Al3 Co1 Nb2 (No. 194), (10-10) face, t_film = 8.9 Å by HSE06 -> calculated bandgap energy 0.00 eV
wurtzite CdSe (No. 186) by HSE06 -> calculated bandgap energy 1.57 eV; vs experiment: band gap = 1.7 eV (hexagonal)
Au6 Ba2 In3 Tl3 (No. 6) by optB88-vdW -> calculated bandgap energy 0.00 eV
Ag2 Ba1 Te2 (No. 62), (010) face, t_film = 9.2 Å by r2SCAN -> calculated bandgap energy 1.55 eV
HoOF (R-3m) by HSEsol -> calculated bandgap energy 6.14 eV
C1 Si1 (No. 160), freestanding sheet, 3 layers thick by LDA -> calculated bandgap energy 1.31 eV; vs experiment: bulk C1 Si1 (α, P63mc): band gap = 3.02 eV (indirect)
In1 La3 Mg2 (No. 123), (101) face, t_film = 14.8 Å by PBEsol -> calculated bandgap energy 0.00 eV
Cd1 Pb3 Sn1 Te5 (No. 8), (010) face, t_film = 9.0 Å by vdW-DF2 -> calculated bandgap energy 0.91 eV
Bi1 Se6 Sn5 (No. 12), (010) face, t_film = 18.6 Å by HSE06 -> calculated bandgap energy 0.00 eV
ordered ZnAl1.5In0.5SiN4 (No. 5) by HSE06 -> calculated bandgap energy 4.07 eV
Ag3 Cu3 Ru2 (No. 12) by HSE06 -> calculated bandgap energy 0.00 eV
In4 Mg1 Pt1 (No. 140), (100) face, t_film = 10.3 Å by HSE06 -> calculated bandgap energy 0.00 eV
Bi1 Ca1 I1 O2 (No. 63), (110) face, t_film = 10.5 Å by HSE12 -> calculated bandgap energy 4.40 eV
Co (P6/mmm), (0001) surface, 4.0 Å film by PBEsol -> calculated bandgap energy 0.00 eV; vs experiment: bulk Co (P63/mmc): band gap = 0 eV (a metal, no gap)
F1 Lu1 O3 Se1 (No. 11), (010) face, t_film = 13.8 Å by HSE06 -> calculated bandgap energy 5.42 eV
F1 Mn1 O3 Sr2 (No. 129), (100) face, t_film = 3.8 Å by HSE12s (remark: not the ground state) -> calculated bandgap energy 2.38 eV
Au1 Cu4 (No. 139) by HSE12s -> calculated bandgap energy 0.00 eV
YSc8 (I4/mmm), (110) surface, 20.7 Å film by WC -> calculated bandgap energy 0.00 eV
Fr1 Li1 Mg1 Te2 (No. 119), (100) face, t_film = 11.5 Å by HSE06 (remark: doubtful: the cells may differ in a second way, such as a distortion that only some of them made, so their differences needn't come from the stated change) -> calculated bandgap energy 2.24 eV
wolframite InTaO4 (P2/c) by HSE06 -> calculated bandgap energy 5.30 eV
Ag1 Hg2 In1 S3 Se1 (No. 8) by SCAN0 -> calculated bandgap energy 1.48 eV
Fe4 Ni1 Pd2 Pt2, thin film exposing the (100) face, slab thickness of about 11 Å, indexed in the ordered cell, Pd atoms nearest the surface replaced with Mn by PBEsol -> calculated bandgap energy 0.00 eV
Br1 F6 Rb1 (No. 166), (11-20) face, t_film = 3.9 Å by HSE06 -> calculated bandgap energy 5.19 eV
Sr3PdCu (P21/m) by PBEsol -> calculated bandgap energy 0.00 eV